When tetragonal VNi2Ir (P4/mmm, no. 123) is calculated with PBEsol, the volume is 11.8 Å³/atom.
When monoclinic Cu2NiO2 (C2/c, no. 15) is calculated with r2SCAN, the volume is 12.4 Å³/atom.
When tetragonal LiCu15P16N32 (I-4, no. 82) is calculated with r2SCANh, the volume is 9.5 Å³/atom.
When Y3BiSe2 (C2/m) is calculated with r2SCAN, the volume is 26.4 Å³/atom.
When hexagonal ScAs (P6_3/mmc, no. 194) (no spin) is calculated with r2SCAN, the volume is 21.1 Å³/atom. Experimentally, ScAs (Fm-3m) has a volume of 20.39 Å³/atom (diffraction).
When orthorhombic Ca5Ga2As6 (Pbam, no. 55) is calculated with r2SCAN, the volume is 23.9 Å³/atom. Experiment gives Ca5Ga2As6 (Pbam) a volume of 23.90 Å³/atom (diffraction).
When cubic BaSrHfZrO6 (F-43m, no. 216) is calculated with HSE06, the volume is 14.4 Å³/atom.
When Sc4AsTe3 (Cmmm) is calculated with PBEsol, the volume is 23.4 Å³/atom.
We ran r2SCAN on orthorhombic BaY2S4 (Pnma, no. 62) and found that its volume is 25.8 Å³/atom.
When monoclinic Li2NiO3 (C2/m, no. 12) is calculated with r2SCAN, the volume is 7.9 Å³/atom.
When trigonal ThHf2N3 (P-3m1, no. 164) is calculated with r2SCAN, the volume is 13.2 Å³/atom.
We ran PBEsol on Sr7Nb6O21 (R-3) and found that its volume is 13.1 Å³/atom. Measurements on it find a volume of 13.20 Å³/atom (diffraction).